KI (Pm-3m)
functional: r²SCAN+rVV10
average volume per atom: 38.1 Å3/atom
experiment: KI (Fm-3m): volume 43.78 Å³/atom (diffraction)

YbGaAl (P6_3mc)
functional: BEEF-vdW
average volume per atom: 21.2 Å3/atom

TlCu2Se2 (I4/mmm)
functional: r²SCAN
average volume per atom: 21.3 Å3/atom

Pd2AgHg (I4/mmm)
functional: r²SCAN
average volume per atom: 16.7 Å3/atom

AlSbO4 (P21212)
functional: HSE
average volume per atom: 10.0 Å3/atom

HgSeO2F (P-1)
functional: r²SCAN+rVV10
average volume per atom: 17.3 Å3/atom

CsSnVO4 (P-3m1)
functional: r²SCAN+rVV10
average volume per atom: 22.1 Å3/atom

Sr3LaPd4 (Im-3m), spin-paired calculation
functional: r²SCAN
average volume per atom: 25.0 Å3/atom

NaCaP (F-43m)
functional: r²SCAN
average volume per atom: 25.7 Å3/atom

AcAlSi2 (P-3m1)
functional: r²SCAN
average volume per atom: 23.3 Å3/atom

Ti2Ir2ZnSn2 (I-42d)
functional: r²SCAN
average volume per atom: 17.4 Å3/atom

BC (F-43m)
functional: r²SCAN
average volume per atom: 6.8 Å3/atom

WTe2Br (Pmmn)
functional: r²SCAN+rVV10
average volume per atom: 26.2 Å3/atom

LiNiBe2 (Fm-3m)
functional: r²SCAN
average volume per atom: 9.2 Å3/atom

HgTl2 (I4/mmm)
functional: r²SCAN
average volume per atom: 28.7 Å3/atom

NaCu3S (P4/nmm)
functional: r²SCAN+rVV10
average volume per atom: 14.1 Å3/atom

K5Mo4O14F (C2/c)
functional: r²SCAN
average volume per atom: 16.6 Å3/atom
experiment: volume 16.63 Å³/atom (293 K, diffraction)

SrAlSiH (P3m1)
functional: r²SCAN+rVV10
average volume per atom: 18.9 Å3/atom

CsZnAlF6 (Imma)
functional: r²SCAN
average volume per atom: 14.4 Å3/atom

NaZrHO2 (P4mm)
functional: r²SCAN+rVV10
average volume per atom: 13.4 Å3/atom

tetragonal CsPb2Br5
functional: r²SCAN+rVV10
average volume per atom: 33.5 Å3/atom

Rb2MgSiSe4 (Fddd)
functional: r²SCAN+rVV10
average volume per atom: 31.8 Å3/atom

CsAgZnTe2 (I-4m2)
functional: r²SCAN+rVV10
average volume per atom: 31.2 Å3/atom

PbHgO3 (R-3c)
functional: r²SCAN
average volume per atom: 14.1 Å3/atom

NaAu4Hg (F-43m)
functional: r²SCAN
average volume per atom: 20.0 Å3/atom

Nb2BAs (P6_3/mmc)
functional: r²SCAN
average volume per atom: 14.9 Å3/atom

Cu2CdSiS4 (Pmn2_1)
functional: HSE
average volume per atom: 19.5 Å3/atom
experiment: volume 19.24 Å³/atom (diffraction)

Cs3LaF6 (R-3)
functional: r²SCAN
average volume per atom: 25.9 Å3/atom

PbCeThO6 (Imm2)
functional: r²SCAN+rVV10
average volume per atom: 13.6 Å3/atom

K2CuSb (Cmcm)
functional: r²SCAN+rVV10
average volume per atom: 31.7 Å3/atom

Ba2TaN3 (C2/c)
functional: r²SCAN
average volume per atom: 20.3 Å3/atom

BiSb (Amm2)
functional: vdW-DF-cx
average volume per atom: 31.1 Å3/atom